When C14 Laves phase TiFe2 (P63/mmc) (-1.6% biaxial strain in the (0001) plane) is calculated with PET-OMat-S (machine-learned potential), the energy relative to the unstrained structure is 4.786 meV atom⁻¹ and the avg. in-plane stress (+ = tension) is -3.829 GPa.

As measured, LaPd5 (P6/mmm) has a volume of 17.97 Å³/atom (diffraction). When LaPd5 (P6/mmm) is calculated with vdW-DF-cx, the cell volume per atom is 18.0 Å³ per atom.

When A15 Mo<sub>3</sub>Os ((001) plane strained biaxially by -1.2%) is calculated with PET-OMat-S (machine-learned potential), the minimum optical phonon frequency ω<sub>min</sub> at the Γ point (imaginary modes negative) is 107.2 cm-1.

When tetragonal NaReO<sub>4</sub> (#88) (in the AgReO<sub>4</sub> lattice) is calculated with GGA-PBEsol, the directionally averaged hole effective mass (harmonic mean) is 2.857 m₀.